First-principles data

SrBi2S4 (R-3m), R-3m order with 20% unlike pairs
functional: r²SCAN+D3(BJ)
volume: 26.0 Å³ per atom

C10H16O5 (P1, no. 1), under an applied pressure of 0.5 GPa
functional: rVV10
volume: 7.8 Å³ per atom
measured: C10H16O5 (P1) at ambient pressure: volume 8.60 Å³/atom (200 K, diffraction)

Co5CuAg6 (Cmmm)
functional: PBEsol
volume: 13.8 Å³ per atom

gamma-TiAl (P4/mmm), +2.25% uniaxial strain along [110]
functional: EAM (force field)
volume: 17.4 Å³ per atom

Ti3FeCu (Fmmm)
functional: PET-OMat-S (machine-learned potential)
volume: 15.3 Å³ per atom

Au4Cu3 (I4/mmm, no. 139)
functional: PET-MAD-S 1.6 (machine-learned potential)
remark: doubtful: it relaxed to a cell whose proportions differ from the given one's by over 8%
volume: 15.1 Å³ per atom

Ti3Ru3Si2Ge (P-6, no. 174)
functional: PBEsol
volume: 14.1 Å³ per atom

SrLi2SiTe4 (I-42m, no. 121)
functional: r2SCAN
volume: 30.2 Å³ per atom

monoclinic indium tantalate
functional: r2SCAN
volume: 12.2 Å³ per atom
measured: volume 11.98 Å³/atom (diffraction)

Pt5Cu7 (Cm, no. 8), ε_biax = -3% in the (001) plane
functional: MEAM (force field)
volume: 13.1 Å³ per atom

cadmium metaborate (I4/m, no. 87)
functional: MACE-MPA-0 (machine-learned potential)
volume: 11.0 Å³ per atom

Zr3AlN (Cmcm, no. 63)
functional: r²SCAN+rVV10
volume: 17.4 Å³ per atom

BaSe2Mo2O11 (Cmc2_1, no. 36), ε_biax = +1.5% in the (010) plane
functional: PBEsol
volume: 15.5 Å³ per atom

La3Au3Bi4 (I-43d), at 0.5 GPa
functional: HSE06
volume: 27.6 Å³ per atom

Co3Pd2 (P4/mmm, no. 123)
functional: MACE-MPA-0 (machine-learned potential)
volume: 12.9 Å³ per atom

Ir2CuAl4 (R-3m, no. 166), ε_biax = +1.5% in the (0001) plane
functional: PBEsol
volume: 14.9 Å³ per atom

Mg2CdZnS4 (P3m1, no. 156), ε_biax = +2.4% in the (0001) plane
functional: r2SCAN
volume: 23.1 Å³ per atom

L12 FePd3, uniaxial strain ε = -0.8% along [110]
functional: r2SCAN
volume: 14.3 Å³ per atom

Ag2ZnSnSTe3 (Cm, no. 8)
functional: PBEsol
volume: 28.7 Å³ per atom

Sc2PdSb3 (P-4m2, no. 115), ε_biax = -0.75% in the (001) plane
functional: SCAN+rVV10
volume: 22.1 Å³ per atom

Sr2Al2O5 (P4/mmm, no. 123)
functional: r2SCAN
volume: 12.0 Å³ per atom

Y6As2P3Te (C2/m)
functional: optB88-vdW
volume: 24.4 Å³ per atom

Mn4AgAl5 (P4/mmm)
functional: PBEsol
volume: 13.3 Å³ per atom

Zr2Mo2CrC5 (R3m, no. 160), uniaxial strain ε = +1% along [0001]
functional: PBEsol
volume: 10.7 Å³ per atom

Pt3Zn4 (R-3m)
functional: r²SCAN+rVV10
volume: 15.1 Å³ per atom

BaPt2Sb2 (I4/mmm, no. 139)
functional: PBEsol
volume: 24.6 Å³ per atom

PtCu3 (Pm-3m, no. 221), uniaxial strain ε = -3% along [110]
functional: r2SCAN
volume: 12.4 Å³ per atom

chalcopyrite CuBSe2 (I-42d)
functional: HSE06
volume: 17.0 Å³ per atom

PdAu (Imma, no. 74)
functional: EAM (force field)
volume: 15.8 Å³ per atom

Sc2TiO (P6_3/mmc, no. 194), ε_biax = +2% in the (0001) plane
functional: SevenNet-l3i5 (machine-learned potential)
volume: 16.4 Å³ per atom

Mn3Fe (P6_3/mmc, no. 194)
functional: HSE06
volume: 10.0 Å³ per atom

CrGeAl2 (I4/mmm, no. 139)
functional: CHGNet 0.3.0 (machine-learned potential)
volume: 14.4 Å³ per atom